{"compound": "hexagonal PtCoSi", "space_group": "P6₃/mmc", "method": "SevenNet-l3i5 (machine-learned potential)", "energy of formation [eV per atom]": -0.47}
{"compound": "orthorhombic W₂PtNi", "space_group": "Pmmm", "system": "+1.5% biaxial strain in the (001) plane", "method": "PBE", "lowest optical phonon at the zone centre (negative if imaginary) [cm⁻¹]": 70.33}
{"compound": "zincblende GaSb", "space_group": "F4̄3m", "system": "+1.5% biaxial strain in the (001) plane", "method": "PBEsol", "volume [Å³ per atom]": 29.0}
{"compound": "trigonal SnO₂", "space_group": "P3₂21", "experimental value": "SnO2 (P42/mnm): formation enthalpy = -577.6 kJ/mol (298 K)", "method": "rSCAN", "remark": "doubtful: it includes the strain energy of another functional's geometry", "energy of formation [eV per atom]": -1.48}
{"compound": "tetragonal RuCoRh", "space_group": "I4mm", "method": "PET-OMat-S (machine-learned potential)", "energy of formation [eV per atom]": 0.10}
{"compound": "monoclinic GeSiN₂O", "space_group": "Cm", "system": "-3.6% biaxial strain in the (001) plane", "method": "AM05", "energy relative to the unstrained cell [meV/atom]": 30.66, "mean in-plane stress, positive in tension [GPa]": -10.71}
{"compound": "orthorhombic WNb", "space_group": "Cmmm", "method": "r2SCAN", "volume [Å³ per atom]": 16.8}
{"compound": "monoclinic ScInSn₂Al₂O₈", "space_group": "Pm", "system": "at 3 GPa", "method": "PBE", "remark": "doubtful", "hole mass (harmonic mean over directions) [m_e]": 1.300}
{"compound": "tetragonal CsPbCl₂Br", "space_group": "P4/mmm", "system": "-3% uniaxial strain along [100], other dimensions held", "method": "SevenNet-l3i5 (machine-learned potential)", "remark": "without LO-TO splitting", "top optical phonon [cm⁻¹]": 146}
{"compound": "L10 NiFe", "system": "+3% uniaxial strain along [001]", "experimental value": "unstrained NiFe (alloy, Fm-3m): ordered moment = 2.6 μB (for Fe, neutron diffuse scattering)", "method": "LDA", "density of states within about 0.2 eV of the Fermi level [states/eV per atom]": 0.794, "mean Fermi velocity [10⁵ m/s]": 3.756, "spin polarisation near the Fermi level [%]": -7.07, "largest spin moment on one atom [μB]": 2.250, "energy relative to the unstrained cell [meV/atom]": 6.761, "uniaxial stress, positive in tension [GPa]": 7.051}
{"compound": "hexagonal ScGaP", "space_group": "P6̄2m", "method": "PBEsol", "density of states within about 0.2 eV of the Fermi level [states/eV per atom]": 0.388}
{"compound": "trigonal NbMoN₂", "space_group": "P3̄m1", "system": "-3% uniaxial strain along [0001]", "method": "PET-OMAD-S (machine-learned potential)", "volume [Å³ per atom]": 10.1}
{"compound": "orthorhombic MoFeP", "space_group": "Pnma", "system": "+0.5% uniaxial strain along [001]", "method": "PBEsol", "volume [Å³ per atom]": 11.8}
{"compound": "cubic Sb", "space_group": "Pm3̄m", "experimental value": "Sb (R-3m): bulk modulus = 38.3 GPa (298 K)", "method": "r2SCAN", "bulk modulus [GPa]": 60}
{"compound": "HfZrGe2O8", "space_group": "I-4", "system": "+3% biaxial strain in the (001) plane", "method": "WC", "remark": "doubtful", "hole mass (harmonic mean over directions) [m_e]": 0.915}
{"compound": "Cd5S3Se2", "space_group": "R3m", "method": "HSEsol", "calculated smallest direct gap [eV]": 1.492}
{"compound": "monoclinic Fe₂PtNi", "space_group": "C2/m", "method": "PBEsol", "density of states within about 0.2 eV of the Fermi level [states/eV per atom]": 0.855, "mean Fermi velocity [10⁵ m/s]": 3.137, "spin polarisation near the Fermi level [%]": -58.39, "largest spin moment on one atom [μB]": 2.789}
{"compound": "tetragonal Ba₃ZrHf₂O₉", "space_group": "P4/mmm", "method": "MACE-MPA-0 (machine-learned potential)", "remark": "without LO-TO splitting", "top optical phonon [cm⁻¹]": 736}
{"compound": "rhombohedral Ru₆GeAs", "space_group": "R3̄m", "method": "LAK", "remark": "doubtful: it includes the strain energy of another functional's geometry", "energy of formation [eV per atom]": 0.17}
{"compound": "cubic SrTiO₃", "space_group": "Pm3̄m", "system": "+1% uniaxial strain along [111]", "experimental value": "unstrained SrTiO3 (cubic perovskite, Pm-3m): highest zone-centre phonon = 546 cm⁻¹ (earlier experimental reports)", "method": "rev-vdW-DF2", "remark": "without LO-TO splitting", "top optical phonon [cm⁻¹]": 509}
{"compound": "rhombohedral SiGe₉", "space_group": "R3m", "method": "LDA", "remark": "doubtful: the gap is so narrow that the bands may be inverted", "mean electron mass [electron masses]": 0.02}
{"compound": "SbSBr", "system": "nanosheet, on the lattice of NiSBr", "method": "rev-vdW-DF2", "density of states within about 0.2 eV of the Fermi level [states/eV per atom]": 0.439}
{"compound": "MoReS4", "space_group": "P-3m1", "system": "at 4 GPa", "method": "PBE+D3(BJ)", "lattice constant a [Å]": 3.096, "lattice constant c [Å]": 23.13, "density [g/cm³]": 7.098, "mean distance to the nearest neighbour [Å]": 2.385, "shortest distance from Re to its first shell of neighbours [Å]": 2.376, "longest distance from Re to its first shell of neighbours [Å]": 2.404}
{"compound": "WMoS₄", "system": "nanosheet", "method": "PBEsol", "electron affinity [eV]": 5.64}